{"compound": "SnSi₅C₆", "space_group": "P3m1", "system": "-3% uniaxial strain along [1-100]", "method": "HSE06@PBE", "computed direct band gap [eV]": 3.262}
{"compound": "GeSSe", "space_group": "Cc", "system": "-3% uniaxial strain along [001]", "method": "GGA-PBE", "computed direct band gap [eV]": 2.018}
{"compound": "ordered Hf₀.₅Ti₀.₅O₂", "space_group": "I4̄m2", "system": "at 15 GPa", "method": "HSE", "computed direct band gap [eV]": 4.172}
{"compound": "ruthenium ditelluride", "space_group": "Pa3̄", "method": "r²SCAN", "computed direct band gap [eV]": 0.500}
{"compound": "CsScI₄ (cesium scandium iodide)", "space_group": "Cmmm", "method": "r²SCAN", "computed direct band gap [eV]": 1.971}
{"compound": "GaAlO₃ (gallium aluminum oxide)", "space_group": "R3c", "system": "+1.6% biaxial strain in the (0001) plane", "experimental value": "GaAlO3 (alloy, R-3c): band gap = 6.45 eV (film, XPS energy-loss onset)", "method": "HSE06@PBE", "computed direct band gap [eV]": 5.014}
{"compound": "ordered Zr₀.₂₅Ti₀.₇₅O₂", "space_group": "P4̄m2", "system": "+3% uniaxial strain along [001]", "method": "revTPSS", "computed direct band gap [eV]": 2.388}
{"compound": "LN", "space_group": "C2/m", "experimental value": "LiNbO3 (R3c): smallest direct gap = 3.8 eV (single crystal, optical absorption)", "method": "HSE06@PBE", "computed direct band gap [eV]": 5.703}
{"compound": "LuSc3Ga2Al2O12", "space_group": "R3", "system": "+1.2% uniaxial strain along [0001]", "method": "r²SCANh", "computed direct band gap [eV]": 5.911}
{"compound": "ordered AlSb₀.₅As₀.₅", "space_group": "P4̄m2", "method": "r²SCAN+D3(BJ)-ATM", "computed direct band gap [eV]": 1.064}
{"compound": "ordered SnS₀.₆Se₁.₄", "space_group": "Cm", "system": "+3.6% shear strain between [010] and [100]", "method": "HSE06@PBE", "computed direct band gap [eV]": 1.433}
{"compound": "ordered Sn₀.₄Si₀.₆", "space_group": "C2/m", "method": "r²SCAN", "computed direct band gap [eV]": 0.484}